Within r2SCAN, GaPt4Ti5 (P4/mmm) is found to have a maximum spin moment within an atomic sphere of 0.74 μ_B.
AgMnOTe (P4/nmm) was studied in r2SCAN, where its maximum spin moment within an atomic sphere equals 3.73 μ_B.
lepidocrocite (FeO2H) (Cmcm) was studied in r2SCAN+U, where its maximum spin moment within an atomic sphere equals 3.96 μ_B. As measured, FeO2H (α (goethite), Pnma) has an ordered moment of 4 μB (for Fe).
Ca2Ge3Ir4Mn (P-4m2) was studied in r2SCAN, where its maximum spin moment within an atomic sphere equals 3.64 μ_B.
Mn2ZrF8·6H2O (C2/c) was studied in r2SCAN+U+rVV10, where its maximum spin moment within an atomic sphere equals 4.25 μ_B and its altermagnetic stabilisation energy, min E_other − min EAM equals -0.1 meV per magnetic atom.
Within r2SCAN, Ti2In (Cmcm) is found to have a maximum spin moment within an atomic sphere of 0.97 μ_B.
Ga3Rh4V (P4/mmm) was studied in r2SCAN, where its maximum spin moment within an atomic sphere equals 1.80 μ_B.
Mg2FeRh3 (P4/mmm) was studied in r2SCAN, where its maximum spin moment within an atomic sphere equals 3.46 μ_B.
Within r2SCAN+U, MnO5SiZn (P-1) is found to have a maximum spin moment within an atomic sphere of 2.57 μ_B.
Within r2SCAN, Ga5PdU (P4/mmm) is found to have a maximum spin moment within an atomic sphere of 2.19 μ_B. In experiments on Ga5PdU (P4/mmm), the ordered moment is 0.33 μB (single crystal, for U, neutron diffraction).
Within r2SCAN, Mn3Mo2Ni (P63/mmc) is found to have a maximum spin moment within an atomic sphere of 2.99 μ_B and an altermagnetic stabilisation energy, min E_other − min EAM of -43 meV per magnetic atom.
Fe3Pt12Ga (P4/mmm) was studied in r2SCAN, where its maximum spin moment within an atomic sphere equals 3.62 μ_B.
NiRhIrPd (P4mm) was studied in r2SCAN, where its maximum spin moment within an atomic sphere equals 0.70 μ_B.
Within r2SCAN, GdGeHSc (I4/mmm) is found to have a maximum spin moment within an atomic sphere of 6.93 μ_B.
MnSO3 (R-3) was studied in r2SCAN+U, where its maximum spin moment within an atomic sphere equals 4.26 μ_B.
Within r2SCAN, CoMgNiTi (F-43m) is found to have a maximum spin moment within an atomic sphere of 1.38 μ_B.
Within r2SCAN, CaMnOSe (Cmc21) is found to have a maximum spin moment within an atomic sphere of 3.73 μ_B and an altermagnetic stabilisation energy, min E_other − min EAM of -41 meV per magnetic atom.
K4CuSi2O7 (P-1) was studied in r2SCAN+U, where its maximum spin moment within an atomic sphere equals 0.63 μ_B.
Within r2SCAN, Cr3Hf2Si (R-3m) is found to have a maximum spin moment within an atomic sphere of 1.57 μ_B.
Within r2SCAN, OSc2Sn2Ti2 (I4/mmm) is found to have a maximum spin moment within an atomic sphere of 0.71 μ_B.
Within r2SCAN+U, LiFeV(PO4)2(OH)2 (P1) is found to have a maximum spin moment within an atomic sphere of 4.01 μ_B.
Within r2SCAN, Si5Tc3U2 (P4/mnc) is found to have a maximum spin moment within an atomic sphere of 2.05 μ_B, an average spin splitting within 1 eV below the valence band maximum of 0.017 eV, an average spin splitting in the lowest 1 eV of unoccupied states of 0.020 eV and an altermagnetic stabilisation energy, min E_other − min EAM of 3.6 meV per magnetic atom.
CrF2S6 (C2/m) was studied in r2SCAN+rVV10, where its maximum spin moment within an atomic sphere equals 3.12 μ_B.
Within r2SCAN+U, Ba2VO4 (I4/mmm) is found to have a maximum spin moment within an atomic sphere of 0.78 μ_B.